Calculated properties

Ta3MnRu4 intermetallic (space group P4/mmm) by r²SCAN -> bulk modulus 251 GPa
La16RhSi11 (space group P-4), (100) surface by r²SCAN -> work function 2.33 eV
CaTl2Bi intermetallic (space group P4/mmm), (1 1 1) surface plane by r2SCAN+rVV10 -> work function 3.65 eV
L12 LaSn3 (space group Pm-3m), (110) surface by r²SCAN -> surface energy 0.65 J/m²
TaNb5C6 (tantalum niobium carbide) (space group C2/m), (1 3 1) surface plane by BEEF-vdW, on RPBE's structures -> adsorption energy of H by BEEF-vdW 0.18 eV, adsorption energy of N by BEEF-vdW -0.14 eV, adsorption energy of H less that of N by BEEF-vdW 0.32 eV
Sn2SeS (space group Pmc21) by r2SCAN+rVV10 -> volume 25.9 Å³ per atom
Hg4Se3S (space group Pmn21), (1 1 0) surface plane by r2SCAN+rVV10 -> surface energy 0.25 J/m²
MgV4O10 (space group P-1) by r2SCAN+U (remark: the magnetic order is undecided) -> largest atomic moment 0.74 μB, magnetisation 0.13 T, lead of parallel spins over the best other order 0.0 meV per magnetic atom
Ba2AgZn3 intermetallic (space group Fmmm) by r²SCAN -> volume 28.6 Å³ per atom
PrNiGe3 (praseodymium nickel germanide) (space group Cmmm) by r²SCAN -> shear modulus 71 GPa, Young's modulus 173 GPa
beta-Ga2Se3 (space group Cc) by HSEsol -> calculated least direct gap 2.10 eV, calculated band gap with spin-orbit coupling 2.03 eV, density 5.14 g/cm³, energy above competing phases -19 meV/atom [observed: band gap 1.98 eV (β, 300 K, electrical), band gap 2.04 eV (β, 77 K, indirect, electroabsorption)]
verbeekite (PdSe2) by r²SCAN -> bulk modulus 54 GPa
beta-Y5Mg24 by r²SCAN -> bulk modulus 42 GPa
Sm2O2Te (space group I4/mmm) by HSE06+D3 (remark: 4f moments left out) -> net magnetic moment 0.00 μB per atom
HoInTe2 (holmium indium telluride) (space group R-3m) by HSE06 (remark: 4f levels left out) -> calculated band gap 0.22 eV
Bi2Se (bismuth selenide) (space group P-3m1) by rev-vdW-DF2 -> density 8.81 g/cm³, energy above competing phases 50 meV/atom, states at Fermi level 0.53 per eV per atom
CaLa2GeO6 (space group R-3) by HSE06 -> calculated band gap 6.29 eV
CaNbO4 (space group P21/c), (100) surface by r²SCAN (remark: perhaps lowered by a distortion) -> surface energy 1.18 J/m²
MgC2 (magnesium carbide) (space group P42/mnm) by HSE06 -> calculated least direct gap 4.01 eV, density 2.10 g/cm³, energy above competing phases 408 meV/atom [observed: density 2.073 g/cm³ (X-ray)]
Ga3AlN4 (gallium aluminum nitride) (space group Pm) by HSE06 -> calculated least direct gap 3.72 eV [observed: Ga3AlN4 (alloy, P63mc): band gap 3.95 eV (film, 106 nm, 300 K, spectroscopic ellipsometry)]
CuBSeS (space group I212121) by HSE06 -> calculated least direct gap 2.56 eV, calculated band gap with spin-orbit coupling 2.54 eV, density 4.96 g/cm³, energy above competing phases 10 meV/atom
Tb7CoI12 (terbium cobalt iodide) (space group R-3) by r2SCAN+rVV10 -> density 6.15 g/cm³, energy above competing phases -10 meV/atom
LaMn3Fe4O12 (lanthanum manganese iron oxide) (space group Im-3) by r2SCAN+U -> volume 10.5 Å³ per atom
Ba3Ga4O9 (barium gallium oxide) (space group R-3m), (01-12) surface plane by r²SCAN (remark: perhaps lowered by a distortion) -> surface energy 0.58 J/m²
CaBiS2I (space group C2/m), (3 1 0) surface plane by r²SCAN -> surface energy 0.27 J/m²
K2HfI6 (potassium hafnium iodide) (space group C2/m) by r2SCAN+rVV10 -> net magnetic moment 0.00 μB per atom
NiMn2N2 (nickel manganese nitride) (space group I4/mmm), (1 1 0) surface plane by r²SCAN -> adsorption energy of whole H2O in r2SCAN -0.56 eV
LaAu2In4 (space group Pnma), interstitial B by r²SCAN -> binding energy of one added B atom -2.36 eV, volume that one added B atom takes up 14.0 Å³, change of the cell's net moment with one B atom added 0.00 μB
Sc5GeS4 (space group I4/m) by r2SCAN+rVV10 -> elongation of the equilibrium shape 1, flatness of the equilibrium shape 1.016, mean surface energy of the equilibrium shape 0.86 J/m², formation energy of a 5 nm particle -1.797 eV per atom, sphericity of the equilibrium shape 0.81
BaAgIn2Sn intermetallic (space group I4mm), (1 1 2) surface plane by r²SCAN -> surface energy 0.58 J/m²
La4Ga2Sn5 intermetallic (space group P2/m) by r²SCAN -> net magnetic moment 0.00 μB per atom
La3Cu4Ge4 (space group Immm) by r²SCAN -> net magnetic moment 0.00 μB per atom